Computed values

formula	space group	system	method	remark	result	measured
monoclinic vanadium tribromide	C2/m	alternating spin-up and spin-down (001) planes	SOGGA11	doubtful: it includes the strain energy of another functional's geometry	energy difference E − EFM (reference initialized as FM) 1.26 meV per V atom	-
hexagonal MnPtAl	P6_3/mmc	-	GGA-PBEsol	-	incompressibility 157 GPa	-
beta-trisilicon tetranitride	-	-	GGA-PBEsol	-	harmonic mean of the directional hole effective masses 1.004 m₀	-
tetragonal CaMoMnP2	I-4m2	-	PET-OMat-S (machine-learned potential)	-	elastic constant C44 56.37 GPa; Poisson's ratio νH in the Hill approximation 0.211; longitudinal sound velocity vl (polycrystalline) 4.467 km/s; transverse sound velocity vt of the polycrystalline aggregate 2.703 km/s; elastic-constant Debye temperature TD 346.3 K	-
orthorhombic ordered Sb2Se0.5Te2.5	Imm2	-	GGA-PBEsol	-	volume 30 A^3/atom	-
trigonal Co5Pd	P-3m1	-	r²SCAN	-	enthalpy of formation 0.0 eV per atom	-
triclinic C6H8Br4Hg2N2	P-1	lattice fixed to that of C6H8Cl4Hg2N2	HSE06+D3(BJ)	-	electron effective mass 1.01 m₀	-
orthorhombic In2Ga3As2Bi3	Imm2	-	r²SCAN	-	density of states within about 0.2 eV of the Fermi energy 0.064 states/eV per atom	-
BeAs2	P21/c	at 5 GPa	HSE	-	volume 18 A^3/atom	-
trigonal Ba3FeTa2O9	P-3m1	-	optB88-vdW	-	density of states within about 0.4 eV of the Fermi energy 0.220 states/eV per atom; spin polarization around the Fermi energy -100 %; largest atomic spin magnetic moment 3.610 μ_B	-
orthorhombic CBr2Se4	Pna2_1	under 1 GPa pressure	MACE-MPA-0+D3(BJ) (machine-learned potential)	doubtful: it relaxed to a cell whose proportions differ from the given one's by over 8%	volume 27 A^3/atom	CBr2Se4 (Pna21) at ambient pressure: volume = 26.82 Å³/atom (diffraction)
cubic NbCo2Ag	Pm-3m	-	r²SCAN	-	enthalpy of formation 0.3 eV per atom	-